DFT results

DFT (PBEsol) predicts that Nb2CN (P4/mmm) has a bulk resistivity × MFP, basal plane of 5.836 10⁻¹⁶ Ω m² and a ρ_0λ along c of 5.614 10⁻¹⁶ Ω m². DFT (PBEsol) gives rock-salt ScP an electron-phonon coupling parameter of 0.117 and an electron mean free path at 300 K of 30.59 nm. hybrid DFT (HSE06) predicts that half-Heusler ScNiSb has a theoretical band gap of 0.41 eV. Experimentally, it has a band gap of 0.38 eV (Arrhenius fit of resistivity). PET-MAD-S 1.6 (machine-learned potential) predicts that hcp Re (P6_3/mmc) (+3% biaxial strain in (10-10), no Poisson relaxation) (remark: without LO-TO splitting) has a highest-frequency Γ mode without LO–TO splitting of 121 cm^-1.